First-principles data

formula & symmetry & system & theory & remark & result & experiment \\
\hline
Ge2C3 & R3m, #160 & freestanding sheet, 2-layer slab & rev-vdW-DF2 & - & mean density of states in a window of roughly ±0.2 eV centred on E_F 0.128 states/eV per atom & - \\
TaTi3Si4 & Pmmm, #47 & - & PBE & - & unit cell dimension a 3.602 Å; length of lattice vector b 4.399 Å; c lattice constant 7.564 Å & - \\
MoFe2B4 & Immm, #71 & - & PBEsol & - & mean density of states in a window of roughly ±0.2 eV centred on E_F 0.534 states/eV per atom; spin polarisation near the Fermi level -61.97 %; largest local spin magnetic moment μ_spin 0.716 Bohr magnetons & - \\
Zr4Al2SbP & Pm & - & PBE & - & mean density of states in a window of roughly ±0.4 eV centred on E_F 0.396 states/eV per atom & - \\
(100)-oriented MgZn4O5 surface & I-4, #82 & 3.6 Å thick layer & PBEsol & - & valence band maximum below the vacuum level 6.38 eV & - \\
(010)-oriented SnSiO4 surface & Cmmm, #65 & 6.4 Å thick layer & PBE & doubtful: it includes the strain energy of another functional's geometry & surface energy γ 0.84 J/m2 & - \\
InGaPAs & Pmm2, #25 & - & PET-OMAD-S+D3(BJ) (machine-learned potential) & - & incompressibility 69 GPa & - \\
(11-20)-oriented Al2PAs surface & R3m, #160 & 11.8 Å thick layer & HSEsol & - & computed energy band gap 1.70 eV & - \\
W2MoGeSi5 & Cm, #8 & - & r2SCAN & - & E_form -0.28 eV atom⁻¹ & - \\
stannite Cu2HgSnSe4 & I-42m, #121 & - & r²SCAN+rVV10 & - & computed energy gap between occupied and unoccupied states 0.000 eV & - \\
HfSn3O8 & C2/m & N substituting for O (site 3 of 3), 6.25% N & PBE & - & net spin magnetic moment per cell 1 Bohr magnetons; largest local spin magnetic moment μ_spin 0.688 Bohr magnetons & - \\
Sc4InN5 & I4/m, #87 & - & PET-OMAD-S (machine-learned potential) & - & C44 143.0 GPa; polycrystalline Poisson's ratio ν (Hill average) 0.222; v_L (polycrystal) 8.419 km/s; polycrystalline transverse sound velocity 5.034 km/s; Debye temperature from elastic wave velocities 736.5 K & - \\
TiVO4 & Cmmm, #65 & Nb_V, substituted fraction x = 1/4 & PBEsol & - & unit cell dimension a 6.487 Å; length of lattice vector b 6.540 Å; c lattice constant 2.917 Å; avg. dopant–NN distance (6 neighbors) 1.977 Å; ΔV/V (per-atom volumes) 2.739 % & - \\
RbLaAl2As2 & Pm & Sn substituting for As (3-fold site), 1 in 8 & PBE & doubtful & net spin magnetic moment per cell 0.352 Bohr magnetons; largest local spin magnetic moment μ_spin 0.026 Bohr magnetons & - \\
InS & P63/mmc & sheet, 3 layers & HSE06@PBE & - & computed minimum direct band gap 1.870 eV & bulk InS (orthorhombic, Pnnm): smallest direct gap = 2.58 eV (single crystal, 10 K, optical absorption) \\
calcite-type gallium orthoborate & - & Be_B, substituted fraction x = 1/8 & r2SCAN & - & unit cell dimension a 4.596 Å; c lattice constant 14.15 Å; avg. dopant–NN distance (3 neighbors) 1.517 Å; ΔV/V (per-atom volumes) 0.753 % & - \\
(11-20)-oriented titanium monosulphide surface & P-6m2, #187 & 8.1 Å thick layer & PBEsol & - & average nearest-neighbor distance ⟨d_NN⟩ 2.407 Å; slab thickness d between the centres of the outermost atoms 6.765 Å; shortest interatomic distance 2.382 Å & - \\
MgCdAsCl & P3m1 & (11-20) surface, 8.8 Å film & PBEsol & - & surface energy γ 0.21 J/m2 & - \\
(11-20)-oriented SnSi3 surface & P3m1, #156 & 8.0 Å thick hydrogen-passivated film & PET-OMat-S (machine-learned potential) & - & E_surf with the bulk solid and H2 molecules as reference states 0.034 J/m2 & - \\
beta-GaS & P63/mmc & sheet, 3 layers & LDA & - & valence band maximum below the vacuum level 5.99 eV & GaS (P63/mmc): ionisation energy = 6.5 eV (ultraviolet photoemission in ultrahigh vacuum) \\
MnP-type zirconium monotelluride & Pnma, #62 & - & optB88-vdW & doubtful: it includes the strain energy of another functional's geometry & E_form -0.86 eV atom⁻¹ & - \\
(0001)-oriented GaAlO3 surface & R-3, #148 & 8.9 Å thick layer & HSE06@PBE & - & valence band maximum below the vacuum level 7.88 eV & - \\
(100)-oriented Hf2CSi surface & Pmn21, #31 & 8.0 Å thick layer & r²SCAN+rVV10+SOC & - & E_vac − E_F 4.12 eV & - \\
LiI & Fm-3m & (001) surface, 11.8 Å film & LAK & - & electron affinity 1.13 eV & LiI (Fm-3m): electron affinity = 1.4 eV \\
(010)-oriented RuVO4 surface & P21/c, #14 & 9.5 Å thick layer & PET-OMat-S (machine-learned potential) & - & surface energy γ 1.16 J/m2 & - \\
(110)-oriented zinc-blende indium monoantimonide surface & - & 14.1 Å thick layer & r2SCAN & - & electron affinity 4.07 eV & electron affinity = 4.59 eV (single crystal, (110) face, photoelectric threshold minus gap) \\
ScAl2InO6 & Cm, #8 & - & SCAN & doubtful & hole effective mass m_h* harmonically averaged over directions 1.758 m0 & - \\
WReSe4 & Cm & - & optB88-vdW & doubtful: it includes the strain energy of another functional's geometry & E_form -0.30 eV atom⁻¹ & - \\
(110)-oriented rubidium auride surface & Pm-3m, #221 & 8.9 Å thick layer & PW91 & doubtful: it includes the strain energy of another functional's geometry & surface energy γ 0.15 J/m2 & - \\
(101)-oriented CsMn2P2 surface & I4/mmm, #139 & 7.3 Å thick layer & PBEsol & - & average nearest-neighbor distance ⟨d_NN⟩ 2.478 Å; slab thickness d between the centres of the outermost atoms 6.005 Å; shortest interatomic distance 2.192 Å & - \\
Ga3Al2As4Sb & Cm, #8 & Sb_Ga^0 (site 1 of 3), 30-atom host supercell & r2SCAN & - & computed energy gap between occupied and unoccupied states 0.000 eV & - \\
SnPbSi4C5Ge & Cm, #8 & - & PBEsol & - & atomic volume 13.8 Å^3/atom & - \\